formula & space group & case & method & remark & result & expt. \\
\hline
trigonal IrSrNaH6 & #156 & - & PET-MAD-S 1.6 (machine-learned potential) & - & energy of formation -0.54 eV per atom & - \\
Mn6InGaC2 & Fm-3m & -2% uniaxial strain along [001] & AM05 & - & density of states within about 0.2 eV of the Fermi level 1.230 states/eV per atom; spin polarisation near the Fermi level -28.01 %; largest spin moment on one atom 2.484 μB & - \\
full-Heusler SnRu2Zr & - & - & HSE06 hybrid DFT & - & volume 16.4 Å³ per atom & - \\
tetragonal BeMgGe2P4 & #82 & biaxially strained by +1% in the (110) plane & r2SCAN meta-GGA & without LO-TO splitting & top optical phonon 510 cm⁻¹ & - \\
tetragonal Zn3Sn2Te5 & #119 & - & B3PW91 & - & calculated band gap 0.97 eV & - \\
hexagonal tantalum digermanide & #180 & - & r2SCAN meta-GGA & - & volume 16.0 Å³ per atom & volume 15.79 Å³/atom (diffraction) \\
monoclinic MnBaSO & #11 & - & HSE06 hybrid DFT & - & largest spin moment on one atom 4.049 μB & - \\
orthorhombic W3S8O & #65 & - & MACE-MPA-0 (machine-learned potential) & - & lowest optical phonon at the zone centre (negative if imaginary) -570.7 cm⁻¹ & - \\
Pb4SnTe5 & Immm & - & GGA-PBEsol & - & bulk modulus 45 GPa & - \\
tetragonal GaAu2LuS4 & #82 & - & MVS & - & calculated smallest direct gap 1.711 eV & - \\
monoclinic Al2P2SeS5 & #8 & - & r2SCAN+D3(BJ) & doubtful & mean electron mass 0.39 electron masses & - \\
monoclinic ZnLaCa & #8 & - & r2SCAN meta-GGA & - & density of states within about 0.4 eV of the Fermi level 0.914 states/eV per atom & - \\